First-principles data

When Cs2CrF4 (#123) is calculated with HSE, the calculated VBM–CBM gap is 4.2 eV. When KCrMoF6 (#119) is calculated with r²SCAN, the magnetic moment is 0.0 μB/atom. We ran GGA-PBE on Nb5Rh (#194) and found that its magnetic moment is 0.0 μB/atom. We ran GGA-PBE on CsScSn2S6 (#12) and found that its formation energy is -1.0 eV atom⁻¹. We ran r²SCAN on BiHfTaO6 (#7) and found that its formation energy is -2.8 eV atom⁻¹. When lutetium tellurate (#18) is calculated with DD-r²SCANH with spin-orbit coupling, the calculated VBM–CBM gap is 6.4 eV. When Tl4OBr2 (#139) is calculated with HSE, the calculated VBM–CBM gap is 0.9 eV. We ran r²SCAN+U on KCrSn2O6 (P2/m) and found that its atomic volume is 15 A^3/atom. When Ca(H2PO4)2·H2O (#2) is calculated with r²SCAN+rVV10, the atomic volume is 10 A^3/atom. Experiment gives Ca(H2PO4)2·H2O (P-1) a volume of 10.47 Å³/atom (diffraction). We ran r²SCAN on chromium mononitride (#131) and found that its formation energy is -0.2 eV atom⁻¹. Experimentally, CrN (Fm-3m) has a formation enthalpy of -125 kJ/mol (298 K). We ran r²SCAN on Eu5SiO4Cl6 (#15) and found that its atomic volume is 21 A^3/atom. Measurements on Eu5SiO4Cl6 (C2/c) find a volume of 21.33 Å³/atom (diffraction). We ran r²SCAN on Ta2TcRh (Fm-3m) and found that its compression modulus is 255 GPa.